r2SCAN+rVV10 gives lanthanum bismuth selenide (LaBi$_6$Se$_2$) [P-3m1, No. 164] a K$_0$ of 39 GPa.

Meep, on r2SCAN gives NbV2O7 [Pa-3] a wire-grid ER (193 nm) of 15.1 dB and a transmittance of the wire-grid polarizer at 193 nm of 29 %.

As measured, SiSe2 (phase not stated) has a band gap of 2.4 eV. HSE06+D3 gives SiSe$_2$ [Ibam, No. 72] a calculated bandgap of 2.45 eV.

HSE06 predicts that Ba3Al2ThO8 [P21] (temperature: 600) has a HSE06 lattice thermal conductivity κ$_{lat}$ in the c direction at 600 K from the phonon Boltzmann equation of 0.98 W/(m K).

HSE06 predicts that LaThGe2MoN7 [Cmm2] has an atomic volume of 14.5 Å³/atom.

PBEsol predicts that zirconium aluminum carbide (Zr$_{10}$Al$_9$C$_{16}$) [P6$_3$/mmc, No. 194] has an E$_{form}$ of -0.61 eV per atom.

r2SCAN predicts that a (11-20)-oriented surface of cesium iron fluoride (CsFeF$_6$) [R-3, No. 148] has a surface energy per unit area of 0.10 J/m2.

PBEsol gives Mo3Re4Al [Im-3m] a calculated bandgap of 0.00 eV.

r2SCAN+rVV10 predicts that the (210) surface of SeO2 [P212121] has a surface energy per unit area of 0.30 J/m2.

perturbation theory (r2SCAN) predicts that aluminum antimonide (AlSb) [P6$_3$mc, No. 186] has an ε$_∞$ used in AMSET of 10.2.

r2SCAN predicts that calcium iron nitride (Ca$_2$Fe$_2$N$_3$) [C2/m, No. 12] has a phonon thermal conductivity divided by linear expansion coefficient at 300 K from r2SCAN of 0.77 MW/m.

HSE06 gives CaHf$_3$Pt$_3$CuSn$_3$Sb [R3m, No. 160] a calculated minimum vertical gap between the valence and conduction bands of 1.03 eV.

full matrix elements in PBEsol, on HSE06's bands gives 6H-SiC a hole mobility calculated with full matrix elements of 130 cm² V⁻¹ s⁻¹.

r2SCAN predicts that the NaAl$_4$Mo$_3$Re$_4$O$_{27}$ (100) surface [Pmc2$_1$, No. 26] has a surface energy per unit area of 1.17 J/m2.

G0W0@r2SCAN (with r2SCAN's spin-orbit coupling added) gives GeSi2O6 [P32] a calculated smallest direct gap from G0W0 with spin-orbit coupling of 8.40 eV and a calculated difference between the direct and fundamental band gaps (G0W0+SOC) of 0.00 eV.

HSEsol predicts that Cu$_3$Sn$_2$Si$_3$P$_6$ [I-43m, No. 217] has a magnetic moment per atom of 0.00 μB/atom.

derived from AMSET without the carriers' screening of phonons (r2SCAN's bands fitted to HSE06's, with spin-orbit coupling), and from the phonons' Boltzmann equation (r2SCAN) gives Cd$_2$Te$_3$O$_8$ [C2/c, No. 15] (temperature: 900, bands: hse06, carriers: electrons, doping: 19) a maximum n-type thermoelectric figure of merit at 900 K (κ$_L$ scaled from 300 K) of 0.26.

When CdSe (P63mc) is measured, the volume is 28.05 Å³/atom (diffraction). r2SCAN+rVV10 predicts that hexagonal CdSe has an atomic volume of 28.4 Å³/atom.

r2SCAN+U gives kieserite-type CoSeO4·H2O a magnetic moment per atom of 0.00 μB/atom.

In the lab, ZrSe2 (P-3m1) shows a density of 5.47 g/cm³. optB86b-vdW predicts that 1T-ZrSe2 [P-3m1] has a ρ of 5.49 g/cm^3 and a decomposition energy ΔE$_d$ (compound minus competing phases) of -89 meV/atom.

r2SCAN gives Ag2BeGeTe4 [I-4] (temperature: 300) a largest eigenvalue of κ$_{lat}$ (r2SCAN, phonon BTE, T = 300 K) of 1.80 W/(m K), a mean κ$_{lat}$ at 300 K with no phonon–isotope scattering (r2SCAN phonon BTE) of 1.72 W/(m K), a r2SCAN BTE 4ph share of heat-carrying phonon scattering at T = 300 K of 20.6 %, a phonon mean free path at 50% cumulative lattice thermal conductivity at 300 K (BTE, r2SCAN) of 62.7 nm, a lattice thermal conductivity κ$_a$ at 300 K from r2SCAN BTE calculations of 1.80 W/(m K) and a κ$_{ph}$(300 K) parallel to b from the Peierls–Boltzmann equation at the r²SCAN level of 1.80 W/(m K).

r2SCAN gives strontium calcium telluride (SrCa$_3$Te$_4$) [Pm-3m, No. 221] an E$_{form}$ of -1.94 eV per atom.

r2SCAN gives Li$_2$BC [R3m, No. 160] a ρ of 1.52 g/cm^3, a decomposition energy ΔE$_d$ (compound minus competing phases) of 15 meV/atom, a cohesive energy of the solid of 4.55 eV per atom and a density of states at the Fermi level of 0.14 per eV per atom.

r2SCAN gives dysprosium arsenide (DyAs) [Fm-3m, No. 225] an intrinsic resistivity at 300 K of 29.7 uOhm cm.